Simulation summary

According to DFT-r2SCAN, L10 PtCo has a magnetic moment of 1.2 μB per atom. Experiment gives it a net moment of 1.2 μB/atom. According to DFT-r2SCAN, AgI (Cm) has a static relative permittivity of 12. Measurements on AgI (phase not stated) find a static permittivity of 7 (low temperature).